DFT results

Within HSE, a free-standing 2D crystal of CdCaCl4 is found to have a computed smallest direct gap of 5.728 eV. Within rev-vdW-DF2, InAl2Sc3N6 in P31m, #157 (using the Ga3Al2InN6 cell parameters) is found to have a computed band gap of 2.7 eV. GeSiCSn in Pmn21 was studied in GGA-PBEsol, where its lattice constant a equals 3.100 Å, its lattice constant b equals 8.588 Å, its lattice constant c equals 5.049 Å, its density equals 5.719 g/cm³, its mean distance to the nearest neighbour equals 2.140 Å and its shortest distance from Si to its first shell of neighbours equals 1.862 Å. Within PBE+U, CoRb2Te2O6 in C2/m, #12 is found to have a largest spin moment on one atom of 2.740 μB. As measured, unstrained ZnSb (Pbca) has a volume of 24.41 Å³/atom (diffraction). Within r2SCAN+rVV10, orthorhombic ZnSb in Pbca (+1% uniaxial strain along [100]) is found to have a volume of 24 Å³ per atom. Within GGA-PBE, Au5MnSm3 in R-3, #148 is found to have a lattice constant a of 8.671 Å and a lattice constant c of 18.54 Å. Within GGA-PBEsol, NiPtCs4H4 in P4/mmm, #123 (remark: doubtful) is found to have a hole mass (harmonic mean over directions) of 3.256 m_e. Within MS2, AlGaIn2O6 in P-6m2, #187 is found to have an electron effective mass of 0.22 electron masses. CoSmCaO4 in Cmc21, #36 was studied in PBE+U, where its lattice constant a equals 5.231 Å, its lattice constant b equals 11.76 Å and its lattice constant c equals 5.412 Å. Cr2Nb2CN in P4mm, #99 ([100] axis strained uniaxially by -4.5%) was studied in DFT-LDA, where its density of states within about 0.2 eV of the Fermi level equals 0.393 states/eV per atom, its energy relative to the unstrained cell equals 33.55 meV/atom and its uniaxial stress, positive in tension equals -22.47 GPa. In experiments on MoWS2Se2 (alloy, P63/mmc), the optical gap is 1.74 eV (nanostructure, UV-Vis absorbance). MoWS2Se2 in Pm, #6 (-0.5% biaxial strain parallel to (001)) was studied in r²SCAN, where its computed band gap equals 0.9 eV. Within GGA-PBE, FeMn4Hf9 in P63/mmc, #194 is found to have a formation energy of -0.1 eV per atom. Within PET-OMat-S (machine-learned potential), NiPd2Pt5Si8 in Pm, #6 ([010] axis strained uniaxially by -1.2%) is found to have a volume of 15 Å³ per atom. Within rev-vdW-DF2, InAgClBr in Amm2, #38 is found to have a volume of 28 Å³ per atom. theta-TaN in P-6m2, #187 (+2.4% biaxial strain parallel to (0001)) was studied in GGA-PBE, where its lowest optical phonon at the zone centre (negative if imaginary) equals 481.5 cm⁻¹. MoTi3N2 in Pc, #7 was studied in r²SCAN, where its density of states within about 0.4 eV of the Fermi level equals 0.536 states/eV per atom. Within WC, a sheet of WTe2 (+1.6% biaxial strain in its plane) is found to have a density of states within about 0.2 eV of the Fermi level of 0.152 states/eV per atom. Al5Ti3 in Pmmm, #47 was studied in EAM (force field), where its volume equals 17 Å³ per atom. A sheet of SnGeSe2 (+3.2% uniaxial strain in its plane, at right angles to a shortest lattice vector) was studied in GGA-PBEsol, where its lowest optical phonon at the zone centre (negative if imaginary) equals 59.88 cm⁻¹. Mg2Y in P63/mmc, #194 was studied in MACE-MPA-0 (machine-learned potential), where its lowest optical phonon at the zone centre (negative if imaginary) equals 72.27 cm⁻¹. Pb4AuPd3Li4 in C222, #21 was studied in SevenNet-0 (machine-learned potential), where its lowest optical phonon at the zone centre (negative if imaginary) equals 17.56 cm⁻¹. B2 ScRu in Pm-3m (+3% biaxial strain in the (111) plane) was studied in r²SCAN, where its density of states within about 0.2 eV of the Fermi level equals 0.836 states/eV per atom, its mean Fermi velocity equals 5.394 10⁵ m/s, its energy relative to the unstrained cell equals 16.58 meV/atom and its mean in-plane stress, positive in tension equals 5.446 GPa. CrNiTe2 in P-3m1 (+3% uniaxial strain along [11-20]) was studied in GGA-PBEsol, where its magnetic moment equals 0.7 μB per atom. Within GGA-PBEsol, Ru2SrBaO6 in P4/mmm, #123 (-0.5% biaxial strain parallel to (100)) is found to have a spin polarisation near the Fermi level of 5.60 %, an energy relative to the unstrained cell of 0.925 meV/atom and a mean in-plane stress, positive in tension of -1.869 GPa.